[DFT (LDA)] BaSrScSbO6 (F-43m): bulk modulus = 169 GPa
[DFT-HSE06] Ti-Ta-Ir compound Ti5TaIr2 (P-4m2, tetragonal): density of states within about 0.2 eV of the Fermi energy = 0.751 states/eV per atom
[r2SCAN+rVV10] tin bromide SnBr2 (C2/m, monoclinic) (remark: without LO-TO splitting): top zone-centre optical mode = 165 cm^-1
[DFT-PBEsol] ordered Mg0.5Zn0.5Cu (Fm-3m, cubic): theoretical density = 6.693 g/cm³, average nearest-neighbour interatomic distance = 2.595 Å, a = 5.992 Å, average nearest-neighbor distance at the 8-coordinate Cu site = 2.595 Å
[r2SCAN+D3(BJ)] SeO2 (P42/mbc): average volume per atom = 15 Å^3/atom; vs experiment: volume = 14.75 Å³/atom (286 K, diffraction)
[DFT-PBEsol] K2ZnGeCl6 (R3, rhombohedral), +3% biaxial strain in the (10-10) plane: average volume per atom = 32 Å^3/atom
[r2SCAN+rVV10] VAu3 (P4/mmm) (remark: not the ground state; doubtful): average volume per atom = 16 Å^3/atom
[DFT-HSE06] lanthanum cobalt phosphide LaCoP (I4_1md, tetragonal): calculated band gap = 0.0 eV
[DFT-r2SCAN] calcium gallium arsenide Ca3Ga2As4 (C2/c, monoclinic): average nearest-neighbor distance at the 2-coordinate As site = 2.481 Å
[r2SCAN+D3(BJ)] magnesium scandium boride MgScB4 (Pmma, orthorhombic), 2 + 2 superlattice: density of states within about 0.4 eV of the Fermi energy = 0.162 states/eV per atom
[DFT-HSE06] Nb2Mo4IrGa (Pm): density of states within about 0.2 eV of the Fermi energy = 0.770 states/eV per atom
[DFT-PBEsol] CdZn3Se2STe (Cm, monoclinic): formation energy from the elements = -0.6 eV atom⁻¹
[TPSS] SrCaB4C4 (I422) (remark: doubtful: it includes the strain energy of another functional's geometry): mixing enthalpy with respect to I4/mcm CaB2C2 and I4/mcm SrB2C2 = 11.59 meV/atom
[DFT-r2SCAN] tantalum molybdenum arsenide TaMoAs2 (Imm2, orthorhombic), +2% biaxial strain in the (100) plane: λep = 0.316, conduction-electron mean free path at room temperature = 6.969 nm
[EAM (force field)] L12 TiPd3: average volume per atom = 16 Å^3/atom; vs experiment: volume = 13.94 Å³/atom (diffraction)
[WC] rhodium iridium antimonide Rh2IrSb (I4/mmm, tetragonal): calculated band gap = 0.0 eV